{"formula": "CoLaGe3", "sg": "No. 107", "xc": "rev-vdW-DF2", "spin moment per Co atom [μB]": 0.00}
{"formula": "zircon-type LuPO4", "sg": "I41/amd", "xc": "AM05", "bulk modulus K [GPa]": 148, "expt.": "bulk modulus 184 GPa (powder, high-pressure X-ray diffraction)"}
{"formula": "B1 RbCl", "case": "geometry optimized at the r²SCAN-D4 level", "xc": "r2SCAN", "remark": "of the electrons alone, at long wavelengths", "refr. index": 1.50, "refractive index anisotropy (Δn)": 0.000, "expt.": "refractive index 1.48 (wavelength 1-8 um)"}
{"formula": "monoclinic EuPO4", "xc": "HSE06+D3", "a-axis lattice constant [Å]": 6.307, "cell parameter along the b axis [Å]": 6.837, "unit-cell edge length c [Å]": 7.974, "angle β between lattice vectors a and c [deg]": 126.33, "expt.": "b = 6.864 Å (powder X-ray diffraction, on the paper's own axes)"}
{"formula": "α-IrV", "sg": "No. 65", "xc": "revTPSS", "enthalpy of formation [eV atom⁻¹]": -0.5}
{"formula": "auricupride (AuCu3)", "xc": "r2SCAN0", "a-axis lattice constant [Å]": 3.743, "expt.": "a = 3.749 Å (AuCu3 I, single crystal, 298 K, X-ray diffraction)"}
{"formula": "2H-SnS2", "sg": "P-3m1", "xc": "rVV10", "a-axis lattice constant [Å]": 3.742, "unit-cell edge length c [Å]": 5.826, "expt.": "a = 3.639, c = 5.884 Å (CdI2 type)"}
{"formula": "antifluorite Mg2Ge", "sg": "Fm-3m", "xc": "LAK", "effective isotropic shear modulus μ [GPa]": 50.8, "polycrystalline elastic modulus E [GPa]": 116, "isotropic transverse contraction ratio": 0.146, "elastic stiffness constant C11 [GPa]": 122, "elastic stiffness constant C12 [GPa]": 21.0, "elastic stiffness constant C13 [GPa]": 21.0, "expt.": "shear modulus 46.8 GPa (Voigt average from measured stiffnesses), C11 118 GPa (single crystal, 298 K, adiabatic), C12 23 GPa (single crystal, 298 K, adiabatic)"}
{"formula": "3R-CuLaO2", "xc": "rev-vdW-DF2", "average volume per atom [Å³/atom]": 18, "expt.": "volume 18.10 Å³/atom (diffraction)"}
{"formula": "Sr2Bi2O5", "sg": "Pnma", "xc": "HSE06", "theoretical bandgap [eV]": 3.3}
{"formula": "wolframite NbInO4", "xc": "optB86b-vdW", "elastic stiffness constant C33 [GPa]": 271, "elastic stiffness constant C44 [GPa]": 66.4, "elastic stiffness constant C66 [GPa]": 57.4}
{"formula": "C14 Os2Sc", "xc": "PBEsol", "a-axis lattice constant [Å]": 5.167, "unit-cell edge length c [Å]": 8.445, "expt.": "a = 5.179, c = 8.484 Å (hexagonal Laves C14, MgZn2-type, 300 K, powder XRD)"}
{"formula": "L12 Rh3Ta", "xc": "r2SCAN+rVV10", "energy required to separate the solid into free neutral atoms [eV atom⁻¹]": 7.11}
{"formula": "Heusler MnRh2Ge", "sg": "No. 225", "xc": "r2SCAN+rVV10", "magnetic moment per atom [μB/atom]": 1.3, "expt.": "saturation moment per atom 1.07 μB (L21, spontaneous magnetisation at 4.2 or 5 K)"}
{"formula": "CuP2", "sg": "No. 14", "xc": "PBE", "theoretical Eg (direct) [eV]": 0.86}
{"formula": "berthierite (FeSb2S4)", "xc": "RPBE", "average volume per atom [Å³/atom]": 27, "expt.": "volume 21.77 Å³/atom (diffraction)"}
{"formula": "δ-AlO2H", "sg": "No. 31", "xc": "HSEsol", "bulk modulus K [GPa]": 188, "expt.": "bulk modulus 162.9 GPa (single crystal, Brillouin scattering)"}
{"formula": "kieserite-type FeSO4·H2O", "xc": "revPBE+D3", "remark": "D3 may have made this false", "effective isotropic shear modulus μ [GPa]": 23.4, "polycrystalline elastic modulus E [GPa]": 60.5, "isotropic transverse contraction ratio": 0.294, "elastic stiffness constant C11 [GPa]": 114, "elastic stiffness constant C12 [GPa]": 55.3, "elastic stiffness constant C13 [GPa]": 29.3}
{"formula": "Hg3Tl2S4", "sg": "No. 15", "xc": "PBE0", "average volume per atom [Å³/atom]": 28, "expt.": "volume 25.07 Å³/atom (293 K, diffraction)"}
{"formula": "cyclohexasulfur (S)", "xc": "PBE", "remark": "it relaxed far from the starting structure", "longitudinal sound velocity [km s⁻¹]": 1.31, "transverse acoustic velocity [km s⁻¹]": 0.796, "T_Debye [K]": 73.7, "expt.": "S (α, orthorhombic, Fddd): Debye temperature 250 K (40 K)"}
{"formula": "C16 Al2Cu", "xc": "HSE06", "bulk modulus K [GPa]": 103, "expt.": "bulk modulus 113.4 GPa (4.2 K, ultrasonic pulse-echo)"}
{"formula": "Cu12Sb4S13 tetrahedrite", "xc": "PBE+D3", "enthalpy of formation [eV atom⁻¹]": -0.2, "expt.": "formation enthalpy -929.8 kJ/mol, or -0.3323 eV/atom (powder, 298 K, EMF with a Cu+ solid electrolyte)"}
{"formula": "Rh", "xc": "PBEsol, Reuss's bound at 300 K, on the crystal relaxed again in that", "bulk modulus K [GPa]": 283, "expt.": "bulk modulus 276 GPa (fcc)"}
{"formula": "Hf5Sn3", "sg": "P63/mcm", "xc": "optB88-vdW", "enthalpy of formation [eV atom⁻¹]": -0.3}